First-principles data

When tetragonal HoBiSe (P4/nmm, No. 129) is calculated with r²SCAN, the volume is 26.7 Å³/atom.
When orthorhombic GaAlTe2 (Pna21, No. 33) is calculated with r²SCAN, the volume is 33.0 Å³/atom.
We ran r²SCAN+rVV10 on tetragonal Rb2CuZn3Sb4 (P42/mcm, No. 132) and found that its volume is 27.2 Å³/atom.
We ran r²SCAN+rVV10 on rhombohedral Tl2Ti(BO3)2 (R-3m, No. 166) and found that its volume is 13.2 Å³/atom.
When tetragonal URu2Si2 (I4/mmm, No. 139) (spin polarization neglected) is calculated with r²SCAN, the volume is 16.1 Å³/atom. In the lab, URu2Si2 (I4/mmm) shows a volume of 16.37 Å³/atom (diffraction).
When LiScNiSi (F-43m) is calculated with PBE, the volume is 13.3 Å³/atom.
We ran r²SCAN on Tl2Cu2ZrTe4 (P42/mcm) and found that its volume is 30.2 Å³/atom.
When FrIF (I4/mmm) is calculated with r²SCAN, the volume is 36.3 Å³/atom.
When V5O4(PO4)2 (P-1) is calculated with r²SCAN, the volume is 10.2 Å³/atom.
We ran r²SCAN on tetragonal Ca2InTaO6 (I4/m, No. 87) and found that its volume is 12.7 Å³/atom.
We ran r²SCAN+rVV10 on tetragonal Rb2In3 (I4/mmm, No. 139) and found that its volume is 37.1 Å³/atom.
When monoclinic CoFeO2(OH)2 (Pm, No. 6) is calculated with r²SCAN, the volume is 7.7 Å³/atom.
We ran r²SCANh on Cu2(PO4)F (Fddd) and found that its volume is 11.1 Å³/atom. Measurements on Cu2(PO4)F (C2/c) find a volume of 10.70 Å³/atom (diffraction).
When tetragonal BaAl2Se4 (P4/nbm, No. 125) is calculated with HSEsol, the volume is 28.0 Å³/atom.
We ran r²SCAN+U on orthorhombic Li2MoO2 (Immm, No. 71) and found that its volume is 10.9 Å³/atom.
We ran r²SCAN on tetragonal Na5MnS4 (P-42m, No. 111) and found that its volume is 23.6 Å³/atom.
We ran r²SCAN on Rb3VO4 (Cc) and found that its volume is 20.1 Å³/atom.
When SrGa2 (P6/mmm) is calculated with r²SCAN, the volume is 25.7 Å³/atom.
When AgS (Cmce) is calculated with HSEsol, the volume is 20.9 Å³/atom.
When orthorhombic CsKIBr (Pmmn, No. 59) is calculated with PBE, the volume is 59.0 Å³/atom.
We ran r²SCAN on T-yttrium tantalate and found that its volume is 12.3 Å³/atom. When YTaO4 (P2/c) is measured, the volume is 12.25 Å³/atom (diffraction).
We ran r²SCAN on orthorhombic LiYbInPb (Pmmm, No. 47) and found that its volume is 24.7 Å³/atom.
We ran r²SCAN on orthorhombic Tl2Ra2O5 (Pbam, No. 55) and found that its volume is 18.3 Å³/atom.
When Rb2CuC3 (R3m) is calculated with HSE06, the volume is 28.7 Å³/atom.